Formula  Symmetry  System  Functional  Remark  Result  experiment
BeMg3TeS3  R3m  -  PBEsol+D3(BJ)  -  calculated smallest direct gap 1.813 eV  -
tetragonal Ca2P  I41/amd  -  HSE06  -  calculated band-gap energy 0.00 eV  -
PdCu2Sn2  P-6m2  -  r2SCAN  -  lattice parameter a 4.437 Å; cell length c 5.273 Å; crystallographic density D_x 8.697 g/cm3; mean nearest-neighbour (NN) spacing 2.563 Å  -
BaGa2Te4  P4/nbm  -  PBEsol  -  enthalpy of formation -0.76 eV/atom  -
monoclinic Cd3ZnSeTe3  Cm  -  r2SCAN  -  bulk elastic modulus 44 GPa  -
orthorhombic Fe4GaAlSn2  Pmmm  -  PBEsol+SOC  -  net magnetic moment μ 0.08 Bohr magnetons per atom  -
Ga2Al3N5  Imm2  -  PBEsol  -  ε_s 9.2  -
tetragonal silver gallium telluride  I-42d  biaxial ε_∥ = +3%, (110) plane  r2SCAN  -  V/N 31.8 Å3/atom  unstrained AgGaTe2 (I-42d): volume = 29.51 Å³/atom (diffraction)
tetragonal BaO2  I4/mmm  -  HSE06  -  lattice parameter a 3.804 Å; cell length c 6.857 Å; crystallographic density D_x 5.666 g/cm3; mean nearest-neighbour (NN) spacing 1.877 Å; distance from barium to the closest atom in its first coordination shell 2.695 Å; longest Ba bond length in the first coordination shell 2.789 Å  a = 3.79 Å (C11), density = 5.43 g/cm³ (tetragonal)
rhombohedral Bi2Te3  R-3m  -3% uniaxial strain along [11-20]  r²SCAN+D3(BJ)  -  V/N 34.6 Å3/atom  unstrained Bi2Te3 (R-3m): volume = 33.95 Å³/atom (diffraction)
tetragonal ordered HgSe0.125Te0.875  P-4m2  constrained to the Cd8SeTe7 lattice  r2SCAN  -  mean nearest-neighbour (NN) spacing 2.790 Å; mean bond length between the Hg site and its 4 nearest neighbours 2.817 Å  -
tetragonal Hf4RhCd  P4/mmm  -  r2SCAN  -  crystallographic density D_x 12.76 g/cm3; mean nearest-neighbour (NN) spacing 2.948 Å; lattice parameter a 3.249 Å; cell length c 11.46 Å; mean bond length between the Cd site and its 12 nearest neighbours 3.140 Å  -
cubic V6WSi  Pm-3  -  r2SCAN  doubtful  λ_ep 0.416; electronic MFP λ_e (T = 300 K) 2.466 nm  -
AuCuIn2O4  P-6m2  at 4 GPa  HSE06  -  lattice parameter a 3.276 Å; cell length c 11.90 Å; crystallographic density D_x 8.318 g/cm3; mean nearest-neighbour (NN) spacing 1.986 Å; mean bond length between the In site and its 6 nearest neighbours 2.162 Å  -
tetragonal CsNaHgS2  I-4m2  -  LDA+U  doubtful  average high-frequency dielectric constant 6.141; static refractive index n(0) averaged over directions 2.478  -
tetragonal YFe2Si2  I4/mmm  -  r2SCAN  -  C33 224.2 GPa; C44 94.05 GPa; polycrystalline Poisson's ratio ν (Hill average) 0.241; isotropic aggregate V_P 6.886 km/s; shear sound speed (polycrystalline) 4.021 km/s; Debye temperature (elastic) 541.4 K  -
tetragonal Ti2TaNbC4  P4mm  -  HSE06  -  calculated band-gap energy 0.00 eV  -
PtN2O2  R-3m  -  HLE17  doubtful  harmonic mean of the directional hole effective masses 6.019 m0  -
cubic CaLaCd2  Fm-3m  -  mBEEF  -  enthalpy of formation -0.45 eV/atom  -
tetragonal RhPtAl2  P4/mmm  -  HSE03  -  bulk elastic modulus 210 GPa  -
orthorhombic Fe3NiCo2  Cmmm  -  PET-OMat-S (machine-learned potential)  -  bulk elastic modulus 171 GPa  -
orthorhombic LuTiNO2  I212121  -  r²SCAN+D3(BJ)-ATM  -  enthalpy of formation -2.96 eV/atom  -
tetragonal TiTa2N  P4/nmm  -  HSE06  -  enthalpy of formation -0.85 eV/atom  -
β-magnesium arsenide  -  -  WC  -  V/N 21.5 Å3/atom  Mg3As2 (Pn-3m): volume = 22.70 Å³/atom (diffraction)
monoclinic Sc3SeS  P2/m  -  PBEsol  -  bulk elastic modulus 82 GPa  -
orthorhombic cuprous chromite  Cmcm  -  PBEsol+SOC  -  calculated band-gap energy 1.08 eV  CuCrO2 (R-3m): band gap = 3.2 eV
trigonal V3WSi2C2  P3m1  constrained to the V3WAl2C2 lattice  PBEsol  -  N(E) within ~0.2 eV of E_F 0.799 states/eV per atom  -
orthorhombic Co4Al2InGe  Pmmm  -  HSEsol  -  N(E) within ~0.4 eV of E_F 0.300 states/eV per atom; DOS spin polarization near E_F -7.85 %; maximum atom-resolved spin moment 1.239 Bohr magnetons  -
cubic HfNbV4  F-43m  -  HISS+SOC  -  N(E) within ~0.2 eV of E_F 1.281 states/eV per atom  -
cubic TiTaNbAl  F-43m  -  SOGGA  -  enthalpy of formation -0.14 eV/atom  -
tetragonal Ti3Mo2Al  P4/mmm  -  EAM (force field)  doubtful: it relaxed to a cell whose proportions differ from the given one's by over 8%; without LO-TO splitting  highest phonon wavenumber at q = 0 (without LO–TO splitting) 269 cm⁻¹  -
trigonal LuAl2Si2  P-3m1  biaxial ε_∥ = +0.8%, (0001) plane  r2SCAN  -  strain perpendicular to the (0001) plane -0.571 %  -